We ran r2SCAN on monoclinic KCN (potassium cyanide) [Cc, No. 9] (at 0.5 GPa) and found that its calculated minimum direct band gap is 5.953 eV.

We ran MN15-L on C10H6In2F4N4 [C2/m] and found that its calculated minimum direct band gap is 2.983 eV.

When monoclinic Cl₂OSe [P2₁/m, No. 11] is calculated with HSE06+D3, the calculated minimum direct band gap is 4.718 eV, the shear modulus (VRH average) is 3.79 GPa, the modulus of elasticity (Hill average) is 9.30 GPa and the Voigt-Reuss-Hill Poisson ratio ν_VRH is 0.226.

We ran LC-ωPBE on trigonal PbSeTe₂Zn₂ [P3m1, No. 156] and found that its calculated minimum direct band gap is 6.113 eV.

When HfClI3 [P63mc] is calculated with evGW0@r²SCAN, the calculated minimum direct band gap is 6.014 eV.

When C5H12O4 [I-4] (at 8 GPa) is calculated with MS-B86bl, the calculated minimum direct band gap is 6.253 eV.

When triclinic CH₇Ga₃O [P1̄, No. 2] (-1.2% biaxial strain in the (010) plane) is calculated with LDA, the calculated minimum direct band gap is 2.550 eV.

We ran HSE06 on triclinic Cl₂PtS [P1̄, No. 2] and found that its calculated minimum direct band gap is 2.894 eV.

We ran DD-RSH-CAM on monoclinic C₂IKN₂ [C2/m, No. 12] (+2% uniaxial strain along [010], other dimensions held) and found that its calculated minimum direct band gap is 8.159 eV.

When AlGaO3 [C2/c] (+1.6% biaxial strain in the (001) plane) is calculated with DD-r²SCANH, the calculated minimum direct band gap is 6.344 eV. When AlGaO3 (alloy, R-3c) is measured, the band gap is 6.45 eV (film, XPS energy-loss onset).

When triclinic C₂₀H₁₀N₄S₂ [P1̄, No. 2] (at 2 GPa) is calculated with HSE06+D3(BJ) (remark: doubtful: the cell isn't fully relaxed), the calculated minimum direct band gap is 1.365 eV.

When orthorhombic Mg₆S₅Se [C222, No. 21] is calculated with HSE06, the calculated minimum direct band gap is 4.268 eV.

We ran HSE06+D3(BJ) on orthorhombic SnO (tin monoxide) [Pmn2₁, No. 31] (+5.4% shear strain between [001] and [010]) and found that its calculated minimum direct band gap is 2.739 eV and its hole eff. mass (directional harmonic avg.) is 0.660 m₀. Experiment gives unstrained SnO (P4/nmm) a smallest direct gap of 2.27 eV.

We ran rSCAN on n = 2 Ruddlesden–Popper O₇Sr₃Ti₂ (+0.75% biaxial strain in the (100) plane) and found that its calculated minimum direct band gap is 2.659 eV.

When tetragonal Ba₃N₂OZn [P4/mmm, No. 123] is calculated with HSE06, the calculated minimum direct band gap is 1.334 eV.

When triclinic ordered Ag₂ZnSn₀.₅Si₀.₅O₄ [P1, No. 1] (-1.6% biaxial strain in the (100) plane) is calculated with evGW0@r²SCAN, the calculated minimum direct band gap is 1.611 eV.

When a two-dimensional structure of Sb₂Te₃ (antimony telluride) is calculated with PBE0@PBE, the calculated minimum direct band gap is 1.673 eV.

We ran DD-r²SCANH on orthorhombic AsNO [I2₁2₁2₁, No. 24] (on the lattice of PNO) and found that its calculated minimum direct band gap is 6.264 eV.

When H2TaNbO6 [R3] is calculated with evGW@r²SCAN, the calculated minimum direct band gap is 4.573 eV.

When rhombohedral ordered Hg₀.₈Zn₀.₂Se₀.₂Te₀.₈ [R3m, No. 160] is calculated with PBE0-1/3, the calculated minimum direct band gap is 1.001 eV.

When tetragonal ordered BaSe₀.₈Te₀.₂ [I4/m, No. 87] (on the lattice of Sr5Se4Te) is calculated with HSE06, the calculated minimum direct band gap is 2.286 eV.

We ran MN12-L on MgSc2GeN4 [I-42m] (-1.5% uniaxial strain along [100]) and found that its calculated minimum direct band gap is 3.576 eV.

When trigonal ordered Si₀.₅Sn₀.₅ [P3m1, No. 156] is calculated with MN15-L, the calculated minimum direct band gap is 1.054 eV.

We ran HSE06 on modified spinel zinc silicate (+3% biaxial strain in the (001) plane, other dimensions held) and found that its calculated minimum direct band gap is 4.027 eV, its strain energy is 22.11 meV per atom and its average in-plane stress (tensile positive) is 11.18 GPa. Experimentally, unstrained Zn2SiO4 (willemite, R-3) has a band gap of 5.4 eV.